Formula & Space group & System & Theory & Computed electronic band gap [eV] & experiment \\
\hline
cesium scandium molybdate (CsScMo2O8) & No. 164 & - & DFT-HSE06 & 5.20 & - \\
La3AsS3 & No. 5 & start: r²SCAN & GW (G₀W₀@r²SCAN) & 1.48 & - \\
thorium nitride chloride (ThNCl) & No. 129 & - & DFT-HSE06 & 3.70 & band gap = 3.79 eV (UV-vis diffuse reflectance) \\
Sn3Te4 & R-3m & - & r²SCAN+rVV10 & 0.00 & - \\
MoB2P4 & No. 194 & - & DFT-r2SCAN & 0.25 & - \\
α-quartz germanium dioxide & No. 152 & no spin & HSE06+D3 & 5.57 & GeO2 (hexagonal, quartz type, P3121): band gap = 6.6 eV \\
In2GaAs3 & No. 119 & - & HSE06+D3 & 0.76 & - \\
scheelite-type SrMoO4 & I41/a & - & DFT-r2SCAN & 4.16 & - \\
cesium bismuth bromide perovskite & - & - & DFT-HSE06 & 3.13 & optical gap = 2.6 eV (trigonal layered perovskite derivative, powder, UV-vis diffuse reflectance) \\
Rb4ThO4 & P-421c & - & DFT-HSE06 & 3.39 & - \\
Cs2B9C2N7 & No. 38 & - & DFT-r2SCAN & 1.49 & - \\
niobium oxide dichloride (NbOCl2) & No. 5 & - & DD-r²SCANH with spin-orbit coupling & 2.49 & - \\
Nb2NiSi2 & No. 8 & - & DFT-r2SCAN & 0.00 & - \\
KI & P63/mmc & - & DD-RSH-CAM with spin-orbit coupling & 6.16 & KI (rocksalt, Fm-3m): band gap = 6.0 eV \\
KScTe2 & No. 166 & start: r²SCAN & GW (G₀W₀@r²SCAN) & 2.13 & - \\
Hf2Hg2O & No. 164 & - & DFT-r2SCAN & 0.00 & - \\
ThTeF2 & No. 11 & - & DFT-HSE06 & 2.40 & - \\
ScBe3AlC3 & No. 160 & - & DFT-HSE06 & 1.23 & - \\
CsPb4LaF12 & C2 & - & DFT-r2SCAN & 5.24 & - \\
CaCu2Si2 & No. 139 & - & DFT-r2SCAN & 0.00 & - \\
Li4Sc5Po6Te4 & C2/m & - & r²SCAN+rVV10 & 0.00 & - \\
delafossite YCuO2 & No. 166 & - & DD-r²SCANH with spin-orbit coupling & 4.53 & YCuO2 (phase not stated): optical gap = 3.5 eV \\
rock-salt calcium sulfide & No. 225 & - & DFT-HSE06 & 3.41 & band gap = 4.4 eV (indirect) \\
CsNaMg2H6 & Fm-3m & - & DFT-HSE06 & 3.34 & - \\